Simulation summary

Sn4CuAuNi2 (#164) / DFT (PBEsol) / average volume per atom: 18.3 Å³ per atom
C4H6I2N2Zn (Cmcm) / HSE06+D3(BJ) / average volume per atom: 16.7 Å³ per atom [measured: volume 17.37 Å³/atom (220 K, diffraction)]
GaCoRuTa (#216), +1% (111) biaxial strain / DFT (r2SCAN) / average volume per atom: 14.1 Å³ per atom
AlTi4SiC2 (#187) / DFT-LDA / average volume per atom: 12.8 Å³ per atom
Co2U (#227) / DFT (r2SCAN) / average volume per atom: 13.6 Å³ per atom [measured: volume 14.16 Å³/atom (diffraction)]
orthorhombic tridymite (SiO2) (C2221), +0.8% biaxial strain in the (010) plane / non-SCC DFTB (tight binding) / average volume per atom: 14.1 Å³ per atom [measured: unstrained SiO2 (C2221): volume 15.08 Å³/atom (diffraction)]
Rb2SiH6 (#225) / r2SCAN0 / average volume per atom: 14.6 Å³ per atom
Cs2SiH6 (#225), under uniaxial strain of +2% in the [001] direction / DFT-LDA / average volume per atom: 15.4 Å³ per atom
Gd2S2Te (#139) / PET-OMat-S (machine-learned potential) / average volume per atom: 27.5 Å³ per atom
2H-VTe2 (P63/mmc) / DFT-LDA / average volume per atom: 23.3 Å³ per atom [measured: VTe2 (C2/m): volume 24.47 Å³/atom (diffraction)]
CuMgAlSe3 (Cm) / AM05 / average volume per atom: 23.5 Å³ per atom
TlAsH4 (#5) / PET-OMat-S (machine-learned potential) / average volume per atom: 16.9 Å³ per atom
CuBaTe2 (#129), +0.5% (001) biaxial strain / PET-MAD-S 1.6 (machine-learned potential) / average volume per atom: 31.0 Å³ per atom
SO2 (#46) / DFT (r2SCAN) / average volume per atom: 22.2 Å³ per atom [measured: SO2 (Aea2): volume 18.45 Å³/atom (143 K, diffraction)]
Al3InN3P (#8) / MS-PBEl / average volume per atom: 15.5 Å³ per atom
ordered Ta0.5Nb0.5N (#164), +1.5% (11-20) biaxial strain / optB88-vdW / average volume per atom: 11.2 Å³ per atom
PtS (P42/mmc) / GFN1-xTB (tight binding) (remark: doubtful: it relaxed to a cell whose proportions differ from the given one's by over 8%) / average volume per atom: 18.6 Å³ per atom [measured: volume 18.36 Å³/atom (diffraction)]
B2 ScAg (Pm-3m) / DFT-LDA / average volume per atom: 18.6 Å³ per atom [measured: volume 19.86 Å³/atom (diffraction)]
GeSn3S7Te (P3m1) / rev-vdW-DF2 / average volume per atom: 23.1 Å³ per atom
C12H8O4S4 (#20), +2.4% (001) biaxial strain / r2SCAN+D3(BJ) / average volume per atom: 11.1 Å³ per atom [measured: unstrained C12H8O4S4 (C2221): volume 11.22 Å³/atom (293 K, diffraction)]
AsS2 (P-3m1) / OFR2 / average volume per atom: 20.3 Å³ per atom
CdLi2SiS2Se2 (#42) / DFT (PBEsol) / average volume per atom: 21.9 Å³ per atom
SiSn (P4122) / SG4 / average volume per atom: 26.5 Å³ per atom
MgZnSe2 (I-42d) / hybrid DFT (HSE06) / average volume per atom: 24.7 Å³ per atom